We ran r2SCAN on Fe3Ga3Mn2 (C2/m) and found that its largest atomic moment is 3.33 μB, its magnetisation is 0.30 T, its size of the spin polarisation at Fermi level is 20 % and its lead of parallel spins over the best other order is -14 meV per magnetic atom.

When C2TiZr2 (C2/m) is calculated with r2SCAN, the density is 5.80 g/cm³, the energy above competing phases is 65 meV/atom, the cohesive energy is 7.08 eV/atom and the states at Fermi level is 0.35 per eV per atom.

When AlNaO4Pt (Imma) is calculated with r2SCAN+rVV10, the volume is 10.6 Å³/atom.

We ran diffusion Monte Carlo on cohesion (with LDA's fixed nodes, against r2SCAN+rVV10) on potassium sulphide (Fm-3m) and found that its correction by diffusion Monte Carlo to the cohesive energy is -0.08 eV per atom.

We ran r2SCAN+rVV10 on the (10-13) Mg5P4Sr surface (P-3m1) and found that its surface energy is 0.90 J/m2.

We ran r2SCAN+rVV10 on the (001) antimony thiophosphate surface (P-1) and found that its surface energy is 0.12 J/m2.

We ran r2SCAN+rVV10 on Cs4InI5 (P4) and found that its formation energy is -1.53 eV/atom.

When Ba2LuNbO6 (Fm-3m) is calculated with HSE06, the calculated least direct gap is 4.53 eV.

When olivine-type magnesium thioaluminate is calculated with r2SCAN, the volume is 19.2 Å³/atom. As measured, it has a volume of 19.10 Å³/atom (diffraction).

We ran HSE06 on zinc-blende AlAs (F-43m) and found that its calculated least direct gap is 2.87 eV. Measurements on AlAs (F-43m) find a smallest direct gap of 3.0 eV (298 K).

When Ir3Ti4 (P-1) is calculated with r2SCAN, the bulk modulus is 221 GPa.

We ran r2SCAN+rVV10 on LaNiRhIn (Pmma) and found that its volume is 20.0 Å³/atom.